{"formula": "ZnVSiO4", "sg": "Cmcm", "xc": "r²SCAN+U", "total magnetic moment per atom [μ_B/atom]": 0.00}
{"formula": "PH4F", "sg": "R3m", "xc": "r²SCAN+D4", "total magnetic moment per atom [μ_B/atom]": 0.00}
{"formula": "ordered Sr0.5Ca2.5P2", "sg": "P2/m", "xc": "LAK", "total magnetic moment per atom [μ_B/atom]": 0.00}
{"formula": "Ga2Ce", "sg": "P6/mmm", "xc": "r²SCAN", "total magnetic moment per atom [μ_B/atom]": 0.35, "measured": "saturation moment per atom = 0.4667 μB"}
{"formula": "Tm3YC2O2", "sg": "R3m", "xc": "r²SCAN", "remark": "4f moments left out", "total magnetic moment per atom [μ_B/atom]": 0.00}
{"formula": "KBCl4", "sg": "I4_1/a", "xc": "GGA-PBE", "total magnetic moment per atom [μ_B/atom]": 0.00}
{"formula": "Fe4YB12", "sg": "Immm", "xc": "r²SCAN", "total magnetic moment per atom [μ_B/atom]": 0.00}
{"formula": "Lu3O4I", "sg": "P4/mmm", "xc": "GGA-PBE", "total magnetic moment per atom [μ_B/atom]": 0.00}
{"formula": "Ca3Cu2Pb2As4", "sg": "P-3m1", "xc": "r²SCAN+rVV10", "total magnetic moment per atom [μ_B/atom]": 0.00}
{"formula": "Cs2LiNiF6", "sg": "C2/m", "xc": "r²SCAN+U", "remark": "the magnetic order is undecided", "total magnetic moment per atom [μ_B/atom]": 0.10}
{"formula": "skutterudite RhSb3", "xc": "GGA-PBE", "total magnetic moment per atom [μ_B/atom]": 0.00}
{"formula": "FeCdS2", "sg": "P-4m2", "xc": "r²SCAN", "total magnetic moment per atom [μ_B/atom]": 0.00}
{"formula": "ZrScSiP", "sg": "Cmcm", "xc": "r²SCAN", "total magnetic moment per atom [μ_B/atom]": 0.00}
{"formula": "Hf4Sb2H", "sg": "I4/mmm", "xc": "r²SCAN", "total magnetic moment per atom [μ_B/atom]": 0.00}
{"formula": "Ga2FeGe", "sg": "P4_2/mnm", "xc": "r²SCAN+rVV10", "total magnetic moment per atom [μ_B/atom]": 0.25}
{"formula": "CrK3Se3", "sg": "P6_3/mcm", "xc": "GGA-PBE", "total magnetic moment per atom [μ_B/atom]": 0.00}